DFT results

Crystal  Space group  Case  Functional  Remark  Result  measured
Y2Ru3Cu  R-3m  +3.6% biaxial strain in the (0001) plane  GGA-PBEsol  -  volume 17.5 Å³ per atom  -
W3Si2  P4/mbm  on the lattice of Nb3Si2  PET-OMat-S (machine-learned potential)  -  elastic stiffness constant C44 68.68 GPa; Poisson's ratio ν_H in the Hill approximation 0.393; v_L (polycrystal) 3.898 km/s; polycrystalline transverse sound velocity 1.635 km/s; elastic-constant Debye temperature T_D 218.1 K  -
AgAl2LiSe4  I-42m, #121  -  GGA-PBEsol  -  static relative permittivity 8.4  -
Ga3HgIr4  P4/mmm, #123  -  GGA-PBEsol  -  589 nm reflectivity 47.81 %; optical constant n at 589 nm 3.004; imaginary part of the refractive index at 589 nm 2.644; optical constant n at 193 nm 2.515; imaginary part of the refractive index at 193 nm 2.220  -
AuIn6NiPd4  I4/mmm, #139  -  MS-PBEl  doubtful: it includes the strain energy of another functional's geometry  formation energy -0.38 eV/atom  -
BaBi2Zn2  I4/mmm, #139  under uniaxial strain of +0.5% in the [110] direction  BEEF-vdW  -  density of states N(E) averaged over approximately E_F ± 0.2 eV 0.275 states/eV per atom  -
AgAlHg2S2Se2  P1, #1  -  GGA-PBEsol  doubtful: the gap is so narrow that the bands may be inverted  directional harmonic mean hole mass ⟨1/m_h*⟩⁻¹ 0.852 m_0  -
BiSb3SeTe5  -  2D form, uniaxial strain ε_yy = +2%, y in-plane and ⊥ shortest lattice vector  LDA  doubtful  electron affinity 4.76 eV  -
Al2Pt5U  I4/mmm, #139  -  r²SCAN-L  -  density of states N(E) averaged over approximately E_F ± 0.2 eV 0.695 states/eV per atom; electron spin polarization in an energy window around E_F 64.18 %; maximum local spin moment 2.212 μ_B  -
La2Ni3Sb4Zn  P-4m2, #115  +1% strain along [110], no Poisson relaxation  AM05  doubtful: the average over energy may be far from the value at the Fermi level itself, and can even change the other way  density of states N(E) averaged over approximately E_F ± 0.2 eV 0.407 states/eV per atom  -
CGaTa2 MAX phase  -  under uniaxial strain of +1.5% in the [1-100] direction  r²SCAN  -  lattice constant c 13.48 angstrom; density ρ 12.88 g cm⁻³; avg. NN distance r_NN 2.335 angstrom; shortest C nearest-neighbour distance 2.178 angstrom; largest C–ligand distance in the first coordination shell 2.191 angstrom; strain averaged over the two transverse directions -0.407 %  unstrained CGaTa2 (P63/mmc): c = 13.57 Å (X-ray diffraction), density = 13.05 g/cm³ (theoretical density from lattice parameters)
CaO  -  -  rigid-ion Morse (force field)  -  incompressibility 120 GPa  bulk modulus = 113 GPa
GeSi10Sn  P3m1, #156  -  r²SCAN  -  volume 21.4 Å³ per atom  -
Ni3Fe  Pmmm  -  r²SCAN  -  magnetization M 1.26 Bohr magnetons per atom  Ni3Fe (Cu3Au type, Pm-3m): saturation moment per atom = 1.2 μB (ordered, approximate)
O3Sc2  C2/m, #12  -  LDA  -  calculated bandgap 3.72 eV  O3Sc2 (Ia-3): band gap = 6.0 eV (approximate)
Ba4W2SO7  C2/m  -  r²SCAN+rVV10  -  volume 16.6 Å³ per atom  -
Ru3Ti4  R-3, #148  -  r²SCAN  -  calculated bandgap 0.00 eV  -
Mn6ZnGe  P-6m2  -  BEEF-vdW  -  calculated bandgap 0.00 eV  -
Ni2Sn4Zn  R-3m, #166  -  HISS  -  calculated bandgap 0.00 eV  -
LuNiPt2  P4/mmm, #123  -  PET-OMat-S (machine-learned potential)  -  volume 15.9 Å³ per atom  -
FePtNi4  Cmmm  +4.5% biaxial strain in the (100) plane  r²SCAN  -  density of states N(E) averaged over approximately E_F ± 0.2 eV 0.793 states/eV per atom; electron spin polarization in an energy window around E_F -62.06 %; maximum local spin moment 3.276 μ_B; energy relative to the unstrained structure 30.83 meV atom⁻¹; average in-plane normal stress (+ tensile, − compressive) 8.528 GPa  -
P2Pd8Sb  C2/m, #12  -  HSE06  doubtful: it includes the strain energy of another functional's geometry  formation energy -0.66 eV/atom  -
IrMn4Ta5  P4/mmm, #123  -  GGA-PBEsol  -  formation energy -0.28 eV/atom  -
Ru4Ta3Zn  R-3m, #166  in the unit cell of V3Ru4Zn  GGA-PBEsol  -  elastic stiffness constant C33 707.4 GPa; elastic stiffness constant C44 148.3 GPa; Poisson's ratio ν_H in the Hill approximation 0.338; v_L (polycrystal) 6.458 km/s; polycrystalline transverse sound velocity 3.192 km/s; elastic-constant Debye temperature T_D 453.0 K  -
Cr2Nb6Sn  Imm2, #44  -  r²SCAN  -  largest Nb–ligand distance in the first coordination shell 3.503 angstrom  -
CdPb2ZnO4  Imm2  at 5 GPa  HSE06  -  calculated minimum vertical band gap 2.357 eV; directional harmonic mean hole mass ⟨1/m_h*⟩⁻¹ 0.856 m_0  -
Al3Rh  P63/mmc, #194  -  HSE06  -  formation energy -0.81 eV/atom  -
Ba2MnMoO6  P4/mmm, #123  -  HSE06  -  calculated bandgap 0.00 eV  -
Pt5Sn2  P4/mmm, #123  -  r²SCAN  -  density of states N(E) averaged over approximately E_F ± 0.2 eV 0.195 states/eV per atom; shear modulus (VRH average) 65.47 GPa; aggregate Young's modulus Y (VRH) 176.5 GPa; elastic stiffness constant C11 257.3 GPa; elastic stiffness constant C12 158.3 GPa; elastic stiffness constant C13 165.0 GPa  -
AlAu5Zn4  P4/mmm, #123  in the unit cell of Pd5Zn4Al  optB88-vdW  -  density of states N(E) averaged over approximately E_F ± 0.2 eV 0.219 states/eV per atom  -
Mg4NiO5  C2/m, #12  120° magnetic spiral  PBEsol+U  -  magnetization M 0.00 Bohr magnetons per atom  -
AlHf3Mn4  R-3m, #166  -  GGA-PBEsol  -  formation energy -0.16 eV/atom  -